Relaxed structures from a DFT study of Re on Hf's site in HfZrO4 (Cmmm)

They can include metastable forms and reference structures, such as a clean host or a free molecule. Learned potentials proposed many of the starting structures, and made any amorphous part.

A periodic cell (Hf11O48ReZr12, charge +3), relaxed in r2SCAN with forces of up to 0.20 eV/Å left:
72
Lattice="6.855 -6.8707 0 -6.855 -6.8707 0 0 0 -9.7154" pbc="T T T"
Re 0.001 -13.738 -9.712
O 0.001 -12.481 -8.304
O 0.002 -1.269 -8.31
Zr 0.001 -10.217 -8.105
O -3.432 -8.974 -8.102
O 3.434 -8.973 -8.103
O 0.001 -8.175 -8.093
Zr -3.377 -6.873 -8.065
Zr 3.378 -6.873 -8.064
O 0.001 -5.563 -8.091
O -3.433 -4.772 -8.102
O 3.435 -4.772 -8.102
Zr 0.001 -3.515 -8.104
O -1.333 -10.355 -6.49
O 1.335 -10.357 -6.49
O -4.806 -6.873 -6.514
O -2.091 -6.872 -6.468
Hf -0.001 -6.87 -6.455
O 2.091 -6.872 -6.468
O 4.807 -6.873 -6.514
Hf -3.426 -3.437 -6.479
O -1.334 -3.389 -6.489
O 1.336 -3.389 -6.489
Hf 3.43 -3.438 -6.479
Hf 0 -13.738 -6.438
O 0.001 -12.461 -4.854
Zr 0.001 -10.299 -4.857
O -3.412 -8.979 -4.858
O 3.413 -8.979 -4.859
O 0.001 -8.201 -4.859
Zr -3.467 -6.872 -4.858
Zr 3.469 -6.873 -4.857
O 0.001 -5.545 -4.857
O -3.412 -4.766 -4.858
O 3.414 -4.766 -4.858
Zr 0.001 -3.451 -4.859
O 0.001 -1.288 -4.859
Hf 0.002 -6.874 -3.261
Hf 0.001 -0.014 -3.266
O -1.333 -10.354 -3.226
O 1.335 -10.353 -3.226
O -4.805 -6.873 -3.203
O -2.09 -6.873 -3.249
O 2.092 -6.873 -3.249
O 4.807 -6.874 -3.203
Hf -3.428 -3.436 -3.238
O -1.334 -3.386 -3.227
O 1.335 -3.387 -3.227
Hf 3.428 -3.437 -3.237
Zr -3.375 -6.873 -1.652
Zr 3.378 -6.873 -1.651
Zr 0 -10.222 -1.611
O -3.432 -8.973 -1.613
O 3.433 -8.973 -1.614
O 0.001 -8.178 -1.623
O 0 -5.562 -1.627
O -3.432 -4.772 -1.615
O 3.434 -4.772 -1.615
Zr -0.001 -3.515 -1.611
O 0.001 -12.482 -1.409
O 0.001 -1.262 -1.417
O -1.338 -10.296 0
O 1.34 -10.296 0
O -4.938 -6.872 0
O -2.096 -6.87 0
Hf 0.001 -6.863 -0.002
O 2.098 -6.87 -0.001
O 4.939 -6.873 -0.005
O -1.339 -3.45 0
O 1.34 -3.451 0
Hf -3.427 -3.438 -0.001
Hf 3.429 -3.438 0

A periodic cell (Hf11O48ReZr12, charge +1, atomic moments summing to 1.9 μB), relaxed in r2SCAN with forces of up to 0.17 eV/Å left:
72
Lattice="6.855 -6.8707 0 -6.855 -6.8707 0 0 0 -9.7154" pbc="T T T"
O 0.001 -12.447 -8.181
O 0.001 -1.299 -8.178
Zr 0.001 -10.295 -8.106
O -3.44 -8.978 -8.1
O 3.441 -8.978 -8.1
O 0.001 -8.192 -8.098
Zr -3.417 -6.872 -8.079
Zr 3.418 -6.872 -8.078
O 0.001 -5.552 -8.098
O -3.44 -4.766 -8.1
O 3.441 -4.766 -8.1
Zr 0.001 -3.448 -8.105
O -1.342 -10.327 -6.483
O 1.344 -10.328 -6.483
O -4.784 -6.872 -6.482
O -2.089 -6.872 -6.482
Hf 0.001 -6.872 -6.474
O 2.09 -6.872 -6.482
O 4.786 -6.871 -6.482
Hf -3.426 -3.437 -6.478
O -1.342 -3.418 -6.482
O 1.344 -3.417 -6.482
Hf 3.428 -3.437 -6.478
Hf 0 -0.003 -6.482
O 0.001 -12.435 -4.858
Zr 0.001 -10.31 -4.858
O -3.416 -8.983 -4.858
O 3.417 -8.983 -4.858
O 0.001 -8.195 -4.858
Zr -3.44 -6.872 -4.858
Zr 3.442 -6.872 -4.858
O 0.001 -5.549 -4.858
O -3.416 -4.761 -4.858
O 3.418 -4.761 -4.858
Zr 0.001 -3.435 -4.858
O 0.001 -1.31 -4.858
O -1.342 -10.327 -3.234
O 1.344 -10.327 -3.234
O -4.784 -6.873 -3.234
O -2.089 -6.872 -3.234
Hf 0.001 -6.872 -3.242
O 2.09 -6.872 -3.234
O 4.786 -6.872 -3.234
Hf -3.427 -3.437 -3.238
O -1.342 -3.417 -3.233
O 1.344 -3.417 -3.234
Hf 3.428 -3.436 -3.238
Hf 0.001 0 -3.234
Zr 0.001 -10.295 -1.611
O -3.44 -8.978 -1.616
O 3.441 -8.978 -1.616
O 0.001 -8.192 -1.618
Zr -3.416 -6.872 -1.637
Zr 3.419 -6.872 -1.637
O 0.001 -5.552 -1.619
O -3.439 -4.766 -1.616
O 3.441 -4.766 -1.616
Zr 0 -3.449 -1.611
O 0.001 -12.445 -1.538
O 0.001 -1.298 -1.535
O -1.347 -10.291 0
O 1.348 -10.291 0
O -4.892 -6.872 -0.001
O -2.106 -6.872 0
Hf 0.001 -6.872 0
O 2.107 -6.872 0
O 4.894 -6.872 0.001
O -1.346 -3.452 0
O 1.347 -3.452 0
Hf -3.426 -3.437 -0.001
Hf 3.428 -3.437 -0.001
Re 0.001 -0.002 -0.001

A periodic cell (Hf11O48ReZr12, charge -1, atomic moments summing to 1.9 μB), relaxed in r2SCAN with forces of up to 0.12 eV/Å left:
72
Lattice="6.855 -6.8707 0 -6.855 -6.8707 0 0 0 -9.7154" pbc="T T T"
O -4.796 -6.872 -9.714
O 2.095 -6.872 -9.714
O -0.002 -12.378 -8.06
Zr 0 -10.328 -8.101
O -3.434 -8.987 -8.094
O 3.437 -8.986 -8.094
O 0 -8.189 -8.096
Zr -3.45 -6.873 -8.104
Zr 3.454 -6.872 -8.102
O 0 -5.555 -8.096
O -3.434 -4.758 -8.094
O 3.438 -4.758 -8.095
Zr 0 -3.415 -8.102
O -0.002 -1.366 -8.06
O -1.351 -10.293 -6.473
O 1.353 -10.293 -6.473
O -4.77 -6.872 -6.478
O -2.088 -6.872 -6.481
Hf 0.001 -6.872 -6.478
O 2.091 -6.872 -6.482
O 4.772 -6.872 -6.477
O -1.351 -3.452 -6.472
O 1.353 -3.451 -6.473
Hf -3.427 -3.436 -6.477
Hf 3.428 -3.437 -6.477
Hf 0.001 -0.001 -6.522
O 0.001 -12.417 -4.858
Zr 0.001 -10.335 -4.859
O -3.436 -8.983 -4.858
O 3.437 -8.983 -4.858
O 0.001 -8.194 -4.858
Zr -3.425 -6.873 -4.858
Zr 3.427 -6.872 -4.858
O 0.001 -5.549 -4.858
O -3.436 -4.761 -4.858
O 3.437 -4.761 -4.858
Zr 0.001 -3.408 -4.859
O 0.001 -1.327 -4.858
O -1.351 -10.293 -3.244
O 1.353 -10.292 -3.244
O -4.77 -6.871 -3.238
O -2.089 -6.872 -3.234
Hf 0.001 -6.872 -3.239
O 2.09 -6.872 -3.236
O 4.771 -6.872 -3.237
O -1.351 -3.452 -3.243
O 1.352 -3.453 -3.244
Hf -3.426 -3.437 -3.239
Hf 3.428 -3.437 -3.239
Hf 0 -0.002 -3.189
O 0.003 -12.376 -1.655
O 0.003 -1.368 -1.656
Zr 0.002 -10.326 -1.615
O -3.435 -8.987 -1.622
O 3.435 -8.987 -1.622
O 0.002 -8.188 -1.62
Zr -3.452 -6.873 -1.613
Zr 3.45 -6.872 -1.611
O 0.001 -5.556 -1.62
O -3.435 -4.758 -1.622
O 3.435 -4.757 -1.622
Zr 0.002 -3.418 -1.614
O -1.352 -10.28 -0.001
O 1.353 -10.281 0
O -2.094 -6.872 -0.001
Hf 0.001 -6.872 0.001
O 4.797 -6.872 -0.003
O -1.352 -3.464 -0.001
O 1.353 -3.464 0
Hf -3.427 -3.436 0
Hf 3.428 -3.436 -0.001
Re 0.001 -0.002 -0.001

A periodic cell (Hf11O48ReZr12, charge -3), relaxed in r2SCAN with forces of up to 0.17 eV/Å left:
72
Lattice="6.855 -6.8707 0 -6.855 -6.8707 0 0 0 -9.7154" pbc="T T T"
O 1.364 -10.234 -9.714
O 2.083 -6.872 -9.685
Re 6.775 -6.874 -9.487
Zr 3.701 -6.872 -8.175
Zr 0.006 -10.239 -8.082
O -3.451 -9 -8.091
O 3.517 -8.983 -8.103
O -0.02 -8.154 -8.097
Zr -3.485 -6.872 -8.112
O -0.02 -5.589 -8.097
O 3.518 -4.761 -8.104
O -3.451 -4.744 -8.092
Zr 0.007 -3.504 -8.088
O 0.057 -12.207 -8.049
O 0.061 -1.536 -8.039
Hf 6.844 -6.87 -6.707
O 1.368 -10.228 -6.454
O -4.775 -6.869 -6.472
O -2.085 -6.872 -6.477
Hf 0.037 -6.871 -6.467
O 2.112 -6.872 -6.538
O 1.367 -3.519 -6.455
Hf -3.42 -3.428 -6.479
Hf 3.434 -3.447 -6.479
O -1.352 -10.255 -6.446
O 4.808 -6.871 -6.394
O -1.351 -3.491 -6.448
O -3.448 -8.987 -4.867
O 3.439 -8.992 -4.854
O -0.005 -8.197 -4.853
Zr -3.436 -6.872 -4.86
Zr 3.382 -6.872 -4.889
O -0.005 -5.547 -4.853
O -3.447 -4.757 -4.866
O 3.438 -4.753 -4.854
Zr 0.007 -3.375 -4.852
O 0.01 -12.406 -4.845
Zr 0.006 -10.368 -4.849
O 0.01 -1.338 -4.845
O 2.039 -6.872 -3.289
O 4.744 -6.872 -3.269
Hf -3.424 -10.304 -3.239
O -1.35 -10.296 -3.232
O 1.353 -10.312 -3.232
O -4.792 -6.872 -3.243
O -2.113 -6.872 -3.237
Hf -0.035 -6.872 -3.237
Hf 6.805 -6.873 -3.206
Hf -3.424 -3.44 -3.238
O -1.35 -3.449 -3.232
O 1.353 -3.433 -3.233
O -0.004 -12.411 -1.592
Zr 0.008 -10.388 -1.597
O -3.437 -8.989 -1.622
O 3.405 -9.01 -1.638
O 0.001 -8.198 -1.625
Zr -3.511 -6.872 -1.578
Zr 3.366 -6.871 -1.613
O 0 -5.546 -1.625
O -3.438 -4.755 -1.622
O 3.405 -4.733 -1.638
Zr 0.008 -3.358 -1.599
O -0.003 -1.335 -1.593
O 4.789 -6.872 -0.234
Hf -3.422 -10.31 -0.009
O -1.351 -10.251 -0.005
O -4.813 -6.874 0
O -2.1 -6.872 -0.003
Hf 0.015 -6.872 -0.019
O -1.352 -3.492 -0.005
O 1.365 -3.51 0.001
Hf -3.423 -3.433 -0.009

A periodic cell (Hf11O48ReZr12, charge -2, atomic moments summing to 1 μB), relaxed in r2SCAN with forces of up to 0.20 eV/Å left:
72
Lattice="6.855 -6.8707 0 -6.855 -6.8707 0 0 0 -9.7154" pbc="T T T"
O 1.362 -10.247 -9.711
O -4.804 -6.872 -9.702
O 2.083 -6.872 -9.684
O 1.362 -3.497 -9.711
Re 6.795 -6.873 -9.554
Zr 3.64 -6.872 -8.156
Zr 0.006 -10.254 -8.086
O -3.443 -8.993 -8.093
O 3.504 -8.981 -8.104
O -0.024 -8.164 -8.096
Zr -3.443 -6.872 -8.098
O -0.024 -5.58 -8.096
O -3.443 -4.751 -8.093
O 3.504 -4.763 -8.105
Zr 0.007 -3.49 -8.088
O 0.037 -12.255 -8.048
O 0.038 -1.489 -8.045
Hf -6.853 -6.871 -6.658
O -1.35 -10.269 -6.453
O 1.366 -10.244 -6.461
O -4.77 -6.871 -6.482
O -2.085 -6.872 -6.473
Hf 0.035 -6.872 -6.468
O 2.113 -6.872 -6.539
O -1.35 -3.476 -6.453
O 1.365 -3.501 -6.461
Hf -3.419 -3.431 -6.477
Hf 3.435 -3.443 -6.477
O 4.803 -6.872 -6.418
O -3.442 -8.985 -4.864
O 3.436 -8.988 -4.856
O -0.001 -8.196 -4.856
Zr -3.443 -6.873 -4.854
Zr 3.39 -6.872 -4.884
O -0.002 -5.548 -4.856
O -3.442 -4.759 -4.864
O 3.435 -4.756 -4.856
Zr 0.007 -3.384 -4.851
O 0.01 -12.414 -4.848
Zr 0.007 -10.36 -4.85
O 0.01 -1.33 -4.848
O 2.048 -6.872 -3.281
O 4.745 -6.872 -3.262
Hf -3.424 -10.306 -3.241
O -1.349 -10.301 -3.233
O 1.355 -10.311 -3.235
O -4.793 -6.872 -3.244
O -2.114 -6.872 -3.233
Hf -0.037 -6.872 -3.238
Hf 6.807 -6.872 -3.209
Hf -3.424 -3.438 -3.24
O -1.349 -3.443 -3.233
O 1.355 -3.434 -3.235
O 0.002 -12.411 -1.592
Zr 0.008 -10.376 -1.6
O -3.438 -8.986 -1.621
O 3.41 -8.998 -1.632
O 0.003 -8.196 -1.624
Zr -3.507 -6.872 -1.593
Zr 3.361 -6.872 -1.624
O 0.003 -5.548 -1.624
O -3.438 -4.758 -1.621
O 3.41 -4.746 -1.632
Zr 0.009 -3.368 -1.602
O 0.002 -1.333 -1.593
O 4.781 -6.872 -0.196
Hf -3.422 -10.308 -0.007
O -1.35 -10.263 -0.004
O -2.104 -6.872 -0.01
Hf 0.01 -6.872 -0.016
O -1.35 -3.48 -0.004
Hf -3.422 -3.436 -0.007

A periodic cell (Hf11O48ReZr12, atomic moments summing to 2.9 μB), relaxed in r2SCAN:
72
Lattice="6.855 -6.8707 0 -6.855 -6.8707 0 0 0 -9.7154" pbc="T T T"
O 0 -12.432 -8.123
Zr 0 -10.315 -8.104
O -3.427 -8.985 -8.095
O 3.429 -8.985 -8.095
O 0.001 -8.196 -8.098
Zr -3.441 -6.872 -8.099
Zr 3.443 -6.872 -8.099
O 0.001 -5.547 -8.098
O -3.427 -4.759 -8.095
O 3.429 -4.759 -8.095
Zr 0.001 -3.429 -8.104
O 0 -1.312 -8.123
O -1.344 -10.32 -6.479
O 1.345 -10.319 -6.479
O -4.777 -6.872 -6.476
O -2.084 -6.872 -6.482
Hf 0.001 -6.872 -6.481
O 2.086 -6.872 -6.483
O 4.778 -6.872 -6.475
Hf -3.427 -3.437 -6.479
O -1.343 -3.425 -6.479
O 1.345 -3.425 -6.48
Hf 3.428 -3.437 -6.479
Hf 0.001 -0.001 -6.482
O 0.001 -12.422 -4.858
Zr 0.001 -10.31 -4.858
O -3.419 -8.985 -4.858
O 3.421 -8.984 -4.858
O 0.001 -8.195 -4.858
Zr -3.42 -6.873 -4.858
Zr 3.421 -6.872 -4.858
O 0.001 -5.549 -4.858
O -3.42 -4.76 -4.858
O 3.421 -4.76 -4.858
Zr 0.001 -3.434 -4.858
O 0.001 -1.322 -4.858
O -1.344 -10.319 -3.237
O 1.345 -10.32 -3.237
O -4.776 -6.872 -3.241
O -2.085 -6.872 -3.233
Hf 0.001 -6.872 -3.235
O 2.086 -6.872 -3.234
O 4.778 -6.872 -3.24
Hf -3.426 -3.437 -3.237
O -1.343 -3.425 -3.237
O 1.345 -3.425 -3.237
Hf 3.429 -3.437 -3.237
Hf 0.001 -0.001 -3.235
O 0.001 -12.432 -1.593
Zr 0.001 -10.315 -1.612
O -3.428 -8.985 -1.621
O 3.428 -8.985 -1.621
O 0.001 -8.196 -1.618
Zr -3.442 -6.872 -1.617
Zr 3.442 -6.872 -1.617
O 0.001 -5.548 -1.618
O -3.428 -4.759 -1.621
O 3.429 -4.759 -1.621
Zr 0.001 -3.429 -1.612
O 0.001 -1.312 -1.593
O -1.347 -10.301 -0.001
O 1.349 -10.301 0
O -4.806 -6.872 0.001
O -2.093 -6.872 0
Hf 0.001 -6.872 0
O 2.095 -6.872 0
O 4.808 -6.872 -0.001
Hf -3.427 -3.437 0
O -1.347 -3.443 -0.001
O 1.349 -3.443 0
Hf 3.428 -3.437 0
Re 0.001 -0.001 0

A periodic cell (Hf11O48ReZr12, charge +2, atomic moments summing to 1 μB), relaxed in r2SCAN with forces of up to 0.12 eV/Å left:
72
Lattice="6.855 -6.8707 0 -6.855 -6.8707 0 0 0 -9.7154" pbc="T T T"
O 0.001 -12.469 -8.212
O 0.001 -1.275 -8.21
Zr 0.001 -10.272 -8.107
O -3.443 -8.973 -8.103
O 3.444 -8.973 -8.103
O 0.001 -8.188 -8.096
Zr -3.386 -6.872 -8.061
Zr 3.388 -6.872 -8.061
O 0.001 -5.555 -8.096
O -3.443 -4.771 -8.103
O 3.444 -4.771 -8.103
Zr 0.001 -3.469 -8.107
O -1.34 -10.336 -6.487
O 1.341 -10.337 -6.487
O -4.789 -6.872 -6.497
O -2.091 -6.872 -6.476
Hf 0.001 -6.872 -6.468
O 2.093 -6.872 -6.476
O 4.79 -6.872 -6.497
Hf -3.426 -3.437 -6.478
O -1.34 -3.408 -6.487
O 1.341 -3.408 -6.487
Hf 3.429 -3.437 -6.478
Hf 0.001 -0.001 -6.463
O 0.001 -12.438 -4.857
Zr 0.001 -10.303 -4.858
O -3.413 -8.981 -4.858
O 3.415 -8.981 -4.859
O 0.001 -8.194 -4.859
Zr -3.462 -6.872 -4.858
Zr 3.464 -6.872 -4.858
O 0.001 -5.55 -4.858
O -3.413 -4.763 -4.858
O 3.414 -4.764 -4.858
Zr 0.001 -3.442 -4.858
O 0.001 -1.306 -4.857
O -1.34 -10.336 -3.229
O 1.341 -10.336 -3.229
O -4.789 -6.872 -3.219
O -2.091 -6.872 -3.241
Hf 0.001 -6.873 -3.248
O 2.093 -6.872 -3.241
O 4.79 -6.872 -3.219
Hf -3.427 -3.437 -3.238
O -1.34 -3.408 -3.229
O 1.342 -3.408 -3.23
Hf 3.428 -3.437 -3.238
Hf 0.001 -0.002 -3.249
Zr -3.386 -6.872 -1.655
Zr 3.388 -6.872 -1.655
Zr 0 -10.273 -1.609
O -3.442 -8.973 -1.613
O 3.444 -8.973 -1.613
O 0.001 -8.188 -1.62
O 0.001 -5.556 -1.621
O -3.442 -4.771 -1.614
O 3.444 -4.772 -1.613
Zr 0 -3.469 -1.609
O 0.001 -12.468 -1.504
O 0.001 -1.276 -1.506
O -1.345 -10.292 0
O 1.346 -10.292 0
O -4.953 -6.873 -0.001
O -2.107 -6.872 0
Hf 0.001 -6.87 -0.001
O 2.109 -6.872 0
O 4.955 -6.873 -0.001
O -1.345 -3.452 0
O 1.346 -3.452 0
Hf -3.427 -3.437 -0.001
Hf 3.428 -3.437 -0.001
Re 0.001 0 0.001

A periodic cell (Hf11O48ReZr12, charge -3), relaxed in r2SCAN with forces of up to 0.17 eV/Å left:
72
Lattice="6.855 -6.8707 0 -6.855 -6.8707 0 0 0 -9.7154" pbc="T T T"
O -2.085 -6.879 -9.694
O 2.094 -6.881 -9.695
Re -0.003 -0.009 -9.485
O 0.005 -12.206 -8.06
Zr 0.001 -10.24 -8.08
O -3.48 -9.001 -8.096
O 3.501 -8.999 -8.096
O 0.004 -8.161 -8.096
Zr -3.578 -6.881 -8.139
Zr 3.606 -6.88 -8.141
O 0.006 -5.6 -8.095
O -3.481 -4.761 -8.095
O 3.501 -4.762 -8.096
Zr 0.001 -3.52 -8.079
O 0.009 -1.554 -8.055
Hf 0.005 -0.008 -6.726
O 1.366 -10.248 -6.45
O -2.092 -6.881 -6.507
Hf 0.008 -6.88 -6.469
O 2.109 -6.881 -6.52
Hf -3.424 -3.445 -6.476
Hf 3.43 -3.445 -6.477
O -1.354 -10.245 -6.446
O -4.788 -6.88 -6.433
O 4.798 -6.881 -6.426
O -1.354 -3.515 -6.446
O 1.367 -3.513 -6.449
O -3.439 -8.998 -4.86
O 3.447 -8.997 -4.859
O 0.007 -8.205 -4.853
Zr -3.405 -6.88 -4.872
Zr 3.409 -6.88 -4.874
O 0.008 -5.556 -4.853
O -3.439 -4.764 -4.86
O 3.446 -4.764 -4.859
O 0.006 -12.414 -4.847
Zr 0.006 -10.374 -4.846
Zr 0.005 -3.384 -4.846
O 0.005 -1.345 -4.844
O -4.762 -6.88 -3.252
O -2.073 -6.88 -3.265
O 2.076 -6.881 -3.267
O 4.771 -6.88 -3.256
O -1.347 -10.311 -3.231
O 1.357 -10.313 -3.231
Hf 0.004 -6.88 -3.235
O -1.347 -3.45 -3.231
Hf -3.42 -3.446 -3.238
O 1.357 -3.447 -3.231
Hf 3.434 -3.445 -3.237
Hf 0.003 -0.008 -3.212
O 0.005 -12.419 -1.589
Zr 0.007 -10.398 -1.594
O -3.415 -9.006 -1.63
O 3.423 -9.011 -1.631
O 0.004 -8.205 -1.625
Zr -3.431 -6.881 -1.592
Zr 3.433 -6.881 -1.596
O 0.005 -5.556 -1.625
O -3.415 -4.755 -1.629
O 3.421 -4.751 -1.631
Zr 0.008 -3.361 -1.593
O 0.006 -1.341 -1.589
O -4.799 -6.881 -0.112
O 4.806 -6.88 -0.134
O -1.355 -10.248 -0.003
O 1.364 -10.248 0.001
Hf 0.009 -6.88 -0.017
O -1.353 -3.513 -0.002
O 1.364 -3.513 0
Hf -3.423 -3.444 -0.009
Hf 3.432 -3.446 -0.009

A periodic cell (Hf23O96ReZr24, charge +3), relaxed in r2SCAN with forces of up to 0.13 eV/Å left:
144
Lattice="-13.71 0 0 -6.855 -6.8707 9.7154 -6.855 6.8707 9.7154" pbc="T T T"
O -11.794 0.001 0
O -8.964 0 0.001
Hf -6.855 0.001 0.001
O -4.746 0.001 0.001
O -1.916 0.001 0
Zr -10.232 0 1.662
Zr -3.478 0 1.663
O -15.763 0 3.202
O -11.656 0 3.201
O -8.944 0 3.24
Hf -6.855 0 3.226
O -4.766 0.001 3.239
Hf -13.71 0.001 3.316
O -13.71 -1.306 4.833
O -13.71 1.307 4.833
Zr -6.855 -3.428 4.857
O -10.278 -2.109 4.862
O -3.433 -2.109 4.862
O -6.855 -1.324 4.855
Zr -17.12 0.001 4.883
Zr -10.3 0.001 4.883
O -6.855 1.324 4.855
O -10.278 2.11 4.862
O -3.432 2.11 4.862
Zr -6.855 3.426 4.857
Hf -6.855 0 6.441
O -8.191 -3.477 6.496
O -5.519 -3.477 6.497
Hf -17.135 -3.438 6.478
O -15.054 -3.431 6.472
O -12.366 -3.431 6.472
Hf -10.285 -3.438 6.477
O -15.786 0 6.48
Hf -13.71 0.001 6.516
O -11.635 0.001 6.479
O -8.938 0 6.468
O -4.772 0 6.468
Hf -17.135 3.439 6.478
O -15.054 3.433 6.472
O -12.366 3.432 6.472
Hf -10.286 3.439 6.478
O -8.191 3.479 6.496
O -5.519 3.478 6.496
O -13.71 -5.554 8.097
O -17.149 -4.77 8.108
O -10.271 -4.77 8.108
Zr -13.71 -3.434 8.099
Zr -6.855 -3.346 8.103
O -17.145 -2.113 8.091
O -10.276 -2.113 8.091
O -13.71 -1.32 8.095
O -6.855 -1.311 8.092
Zr -17.138 0.001 8.107
Zr -10.282 0.001 8.107
O -13.71 1.322 8.096
O -6.855 1.314 8.091
O -17.144 2.114 8.091
O -10.276 2.114 8.091
Zr -13.71 3.435 8.1
Zr -6.856 3.351 8.103
O -17.149 4.771 8.108
O -10.272 4.771 8.108
O -13.71 5.555 8.098
O -6.855 -5.606 8.311
O -6.855 5.609 8.307
Re -6.855 -6.868 9.716
O -19.225 -3.42 9.716
Hf -17.131 -3.425 9.716
O -15.055 -3.433 9.716
O -12.365 -3.434 9.716
Hf -10.29 -3.425 9.716
O -8.195 -3.419 9.716
O -18.494 0.002 9.716
O -15.792 0 9.716
Hf -13.71 0 9.717
O -11.628 0.001 9.716
O -8.926 0.001 9.716
Hf -6.855 0.004 9.715
O -19.225 3.42 9.716
Hf -17.131 3.426 9.716
O -15.055 3.435 9.716
O -12.365 3.434 9.716
Hf -10.29 3.426 9.716
O -8.195 3.421 9.716
O -20.565 -5.608 11.121
O -20.565 5.608 11.119
O -13.71 -5.554 11.335
O -17.149 -4.77 11.324
O -10.271 -4.77 11.324
Zr -13.71 -3.434 11.333
Zr -20.565 -3.344 11.328
O -17.145 -2.113 11.341
O -10.276 -2.113 11.341
O -20.565 -1.311 11.34
O -13.71 -1.321 11.338
Zr -17.138 0.001 11.326
Zr -10.282 0.001 11.325
O -20.565 1.314 11.341
O -13.71 1.322 11.338
O -17.144 2.114 11.341
O -10.275 2.114 11.341
Zr -20.565 3.35 11.329
Zr -13.71 3.435 11.333
O -17.149 4.771 11.324
O -10.271 4.771 11.324
O -13.71 5.554 11.334
O -21.901 -3.477 12.935
O -19.229 -3.478 12.935
Hf -13.71 0.001 12.918
O -21.901 3.479 12.936
O -19.229 3.479 12.936
Hf -17.135 -3.438 12.954
O -15.054 -3.431 12.96
O -12.366 -3.432 12.96
Hf -10.285 -3.438 12.954
O -22.648 0.001 12.964
Hf -20.565 0.002 12.991
O -18.483 0.002 12.964
O -15.786 0 12.953
O -11.634 0.001 12.953
Hf -17.135 3.439 12.954
O -15.054 3.432 12.96
O -12.366 3.432 12.96
Hf -10.285 3.439 12.954
Zr -17.12 0.001 14.549
Zr -10.3 0.001 14.549
Zr -20.565 -3.425 14.575
O -23.988 -2.109 14.569
O -17.143 -2.109 14.569
O -20.565 -1.324 14.576
O -13.71 -1.307 14.599
O -20.565 1.325 14.577
O -13.71 1.307 14.601
O -23.987 2.11 14.57
O -17.142 2.11 14.57
Zr -20.565 3.427 14.575
Hf -13.71 -0.003 16.119
O -22.654 0 16.192
Hf -20.565 0 16.206
O -18.476 0 16.192
O -15.764 0.001 16.23
O -11.656 0.001 16.23
Zr -23.942 0.001 17.769
Zr -17.188 0.001 17.77
